DFT (PBEsol) predicts that hexagonal HfAl2CdO6 (P-6m2, No. 187) has an electronic density of states near the Fermi level (within about 0.2 eV) of 0.095 states/eV per atom.

MS-PBEl gives hexagonal VMo3S8 (P63/mmc, No. 194) (remark: doubtful: it includes the strain energy of another functional's geometry) a ΔEf of -0.8 eV per atom.

PBEsol+DMFT gives rhombohedral copper(II) cyanamide (CuCN2) (R-3m, No. 166) (uniaxial [0001] strain of -1.5%) a largest long-lived d-shell local moment in the paramagnetic state of 0.035 μB, a largest instantaneous d-shell magnetic moment of 0.510 μB and a QP mass enhancement of 1.030.

hybrid DFT (HSE06) predicts that rhombohedral HgCd4Se2Te3 (R3m, No. 160) (pressure: 2 GPa) has a calculated electronic band gap of 0.8 eV.

rev-vdW-DF2 gives rhombohedral La2GeI2 (R-3m, No. 166) (pressure: 8 GPa) a V/N of 31 Å³/atom. Measurements on La2GeI2 (R-3m) at ambient pressure find a volume of 37.51 Å³/atom (diffraction).

HSE06+D3(BJ) gives trigonal Sn2VHfS8 (P3m1, No. 156) (under biaxial strain of +1% in the (0001) plane, other dimensions fixed) a maximum spin magnetic moment on a single atom of 1.215 μB.

GFN1-xTB (tight binding) gives hexagonal SiGe (P63mc, No. 186) a V/N of 23 Å³/atom.

rVV10 predicts that cubic NiMg2 (Fm-3m, No. 225) has an electronic density of states near the Fermi level (within about 0.2 eV) of 0.396 states/eV per atom and a Fermi velocity averaged over the Fermi surface of 7.575 10⁵ m/s.

DFT (PBEsol) predicts that rhombohedral Hf2NiFeO6 (R3, No. 146) (remark: doubtful) has a k (589 nm) of 0.028.

DFT (r2SCAN) predicts that orthorhombic TaSn2VO8 (Immm, No. 71) has a V/N of 12 Å³/atom.

hybrid DFT (HSE06) predicts that rhombohedral Al3PtTi2 (R-3m, No. 166) has a frequency of the lowest Γ-point optical mode (negative values denote imaginary frequencies) of 86.37 cm-1.

DFT (r2SCAN) gives In3GaS4Te2 (Cm) (remark: doubtful: the average over energy may be far from the value at the Fermi level itself, and can even change the other way) an electronic density of states near the Fermi level (within about 0.2 eV) of 0.055 states/eV per atom.